First-principles data

- SnI2, freestanding sheet, fixed PbI2 cell: DFT-HSE06 calculated band gap Eg 2.67 eV
- Hf2TiSiO8 (I-4m2, No. 119), -2.4% uniaxial deformation along [110]: HSE03 calculated band gap Eg 5.25 eV
- rock-salt NaF (Fm-3m, No. 225): PW91 calculated band gap Eg 6.17 eV [expt.: band gap 11.5 eV (approximate value)]
- C (Fd-3m, No. 227): GW (G₀W₀@LDA) calculated band gap Eg 5.66 eV [expt.: band gap 5.47 eV (diamond)]
- BiSbS3 (C2/m, No. 12): r2SCAN+D3(BJ) calculated band gap Eg 1.26 eV
- InAlO3 (C2/m, No. 12): HSE06@PBE calculated band gap Eg 3.81 eV
- CaMnFeP2 (I-4m2): DFT-PBEsol calculated band gap Eg 0.00 eV
- Ru2GeSi (Pmn2_1, No. 31), -0.5% biaxial strain parallel to (001): DFT-PBEsol calculated band gap Eg 0.00 eV [expt.: unstrained RuSi0.5Ge0.5 (alloy, P213): band gap 0.2 eV (electrical transport)]
- HfZrO4 (P-4m2, No. 115): mBJ calculated band gap Eg 5.30 eV
- Mo2SSe3, freestanding sheet, both in-plane lattice constants changed by -0.8%: GFN1-xTB (tight binding) calculated band gap Eg 1.41 eV
- SnGe2SiO8 (Imm2, No. 44), under an applied pressure of 4 GPa: HSE06@PBE calculated band gap Eg 3.93 eV
- Ag2CuIn (P3m1, No. 156): BLYP calculated band gap Eg 0.00 eV
- SrCaF4 (P4/nmm): DFT-PBE calculated band gap Eg 7.12 eV
- MgHgSe2 (R3m), +2% biaxial strain in the (10-10) plane, other dimensions held: HSE06@PBE calculated band gap Eg 1.01 eV
- Ge3Si2 (R3m, No. 160): DFT-HSE06 calculated band gap Eg 1.01 eV [expt.: Si0.4Ge0.6 (alloy, amorphous): optical gap 1.53 eV (film, hydrogenated (about 10 at.% H), E04 gap (absorption 10^4 cm-1), photothermal deflection spectroscopy)]
- BaSrHfSnO6 (Pmmm, No. 47), ε = +1.6% along [010], all other strain components zero: HSE06@PBE calculated band gap Eg 5.06 eV